1. orthorhombic IrCoB₄ (Pmm2): r2SCAN largest atomic moment 0.58 μB, magnetisation 0.00 T, size of the spin polarisation at Fermi level 0.00 %, lead of parallel spins over the best other order -13 meV per magnetic atom
2. orthorhombic Ir₂NiCoMg₂ (Ama2): r2SCAN largest atomic moment 1.81 μB, magnetisation 0.00 T, size of the spin polarisation at Fermi level 0.00 %, lead of parallel spins over the best other order -30 meV per magnetic atom
3. CsLiNi6Sb2O12 (C2/m): r2SCAN+U (remark: the magnetic order is undecided) largest atomic moment 1.67 μB, magnetisation 0.16 T, lead of parallel spins over the best other order -36 meV per magnetic atom
4. Pb3Gd2Zr3O12 (Im-3m): r2SCAN (remark: the magnetic order is undecided) largest atomic moment 6.85 μB, magnetisation 0.00 T, lead of parallel spins over the best other order -0.3 meV per magnetic atom
5. hexagonal CuMnGe (P6̄2m): r2SCAN largest atomic moment 3.95 μB, magnetisation 1.04 T, size of the spin polarisation at Fermi level 18 %, lead of parallel spins over the best other order 12 meV per magnetic atom
6. orthorhombic Pu₂Ba₃O₇ (Cmc2₁): r2SCAN+rVV10 largest atomic moment 3.55 μB, magnetisation 0.00 T, lead of parallel spins over the best other order -3 meV per magnetic atom
7. tetragonal FeYSi (P4/nmm): r2SCAN largest atomic moment 2.76 μB, magnetisation 0.63 T, size of the spin polarisation at Fermi level 20 %, lead of parallel spins over the best other order 7 meV per magnetic atom
8. tetragonal NbSiO₄ (I4₁/amd): r2SCAN largest atomic moment 0.54 μB, magnetisation 0.00 T, lead of parallel spins over the best other order -13 meV per magnetic atom
9. NaCl-type manganese mononitride: r2SCAN largest atomic moment 3.32 μB, lead of parallel spins over the best other order -123 meV per magnetic atom; vs expt.: MnN (theta-MnN, tetragonally distorted NaCl type, I4/mmm): ordered moment = 3.3 μB (for Mn, 300 K, neutron powder diffraction)
10. orthorhombic Pt₅U₄Ba (Cmcm): r2SCAN (remark: the magnetic order is undecided) largest atomic moment 2.30 μB, magnetisation 0.00 T, size of the spin polarisation at Fermi level 0.00 %, lead of parallel spins over the best other order -10 meV per magnetic atom
11. rhombohedral Sc₃Gd₁₃O₂₄ (R3̄): r2SCAN (remark: the magnetic order is undecided) largest atomic moment 6.85 μB, magnetisation 0.14 T, lead of parallel spins over the best other order -4 meV per magnetic atom
12. rhombohedral Co₃Sb₄O₆F₆ (R3): r2SCAN+U largest atomic moment 2.63 μB, magnetisation 0.00 T, lead of parallel spins over the best other order -31 meV per magnetic atom
13. monoclinic TiLuO₃ (Cc): r2SCAN (remark: the magnetic order is undecided) largest atomic moment 0.22 μB, magnetisation 0.06 T, lead of parallel spins over the best other order 0.0 meV per magnetic atom
14. cubic CuNa₃F₆ (Ia3̄): r2SCAN+U (remark: the magnetic order is undecided) largest atomic moment 1.23 μB, magnetisation 0.09 T, lead of parallel spins over the best other order 0.0 meV per magnetic atom
15. orthorhombic Ga₇Ni₂Mn₇ (Pmm2): r2SCAN largest atomic moment 3.56 μB, magnetisation 0.00 T, size of the spin polarisation at Fermi level 0.00 %, lead of parallel spins over the best other order -85 meV per magnetic atom
16. triclinic K₂CoCr₄O₁₄·2H₂O (P1̄): r2SCAN+U (remark: the magnetic order is undecided) largest atomic moment 2.60 μB, magnetisation 0.10 T, lead of parallel spins over the best other order 0.0 meV per magnetic atom
17. La6RhBi3Se2 (C2/m): r2SCAN (remark: the magnetic order is undecided) largest atomic moment 0.10 μB, magnetisation 0.05 T, size of the spin polarisation at Fermi level 25 %
18. TiVO4 (Pma2): HSE06 (remark: the magnetic order is undecided) largest atomic moment 0.76 μB, magnetisation 0.17 T, lead of parallel spins over the best other order 0.0 meV per magnetic atom
19. monoclinic HfCuF₇ (P2₁): r2SCAN+rVV10 largest atomic moment 1.26 μB, lead of parallel spins over the best other order -2 meV per magnetic atom
20. monoclinic Pt₃NiCo₂ (P2₁/m): r2SCAN largest atomic moment 2.21 μB, magnetisation 0.92 T, size of the spin polarisation at Fermi level 65 %, lead of parallel spins over the best other order 27 meV per magnetic atom
21. orthorhombic MnCoNaO₄ (Pmmn): r2SCAN largest atomic moment 2.53 μB, magnetisation 0.00 T, lead of parallel spins over the best other order -6 meV per magnetic atom
22. cubic Fe₂Li₃Rb₃F₁₂ (Ia3̄d): r2SCAN+U (remark: the magnetic order is undecided) largest atomic moment 4.12 μB, magnetisation 0.00 T, lead of parallel spins over the best other order 0.0 meV per magnetic atom
23. triclinic Ga₁₅CuY₁₆O₄₈ (P1̄): r2SCANh (remark: the magnetic order is undecided) largest atomic moment 1.08 μB, magnetisation 0.03 T
24. rhombohedral AlSc (R3̄m): r2SCAN (remark: the magnetic order is undecided) largest atomic moment 0.22 μB, magnetisation 0.08 T, size of the spin polarisation at Fermi level 16 %, lead of parallel spins over the best other order 1 meV per magnetic atom
25. tetragonal Zn₂Co₃ (P4₁2₁2): r2SCAN largest atomic moment 1.84 μB, magnetisation 0.97 T, size of the spin polarisation at Fermi level 27 %, lead of parallel spins over the best other order 117 meV per magnetic atom
26. tetragonal Al₂PdNi₇ (P4/m): r2SCAN largest atomic moment 0.54 μB, magnetisation 0.33 T, size of the spin polarisation at Fermi level 64 %, lead of parallel spins over the best other order 33 meV per magnetic atom
27. orthorhombic CoBaO₂ (Cmmm): r2SCAN+U largest atomic moment 2.46 μB, magnetisation 0.00 T, lead of parallel spins over the best other order -114 meV per magnetic atom
28. Cr2ZrTe4 (C2/m): r2SCAN+rVV10 largest atomic moment 3.52 μB, magnetisation 0.49 T, size of the spin polarisation at Fermi level 67 %, lead of parallel spins over the best other order 34 meV per magnetic atom
29. triclinic Mo₃K₇O₁₃ (P1̄): r2SCAN+U (remark: the magnetic order is undecided) largest atomic moment 0.92 μB, magnetisation 0.03 T, lead of parallel spins over the best other order 0.0 meV per magnetic atom
30. tetragonal barium cuprate (BaCuO₂) (P4₂/mmc): r2SCAN+U largest atomic moment 0.51 μB, magnetisation 0.00 T, lead of parallel spins over the best other order -100 meV per magnetic atom
31. tetragonal TlBe₄Cu₄Ni (P4/nmm): r2SCAN (remark: the magnetic order is undecided) largest atomic moment 0.22 μB, magnetisation 0.02 T, size of the spin polarisation at Fermi level 1 %, lead of parallel spins over the best other order 0.3 meV per magnetic atom
32. CoCuBeSi (F-43m): r2SCAN largest atomic moment 0.65 μB, magnetisation 0.00 T, size of the spin polarisation at Fermi level 0.00 %, lead of parallel spins over the best other order -18 meV per magnetic atom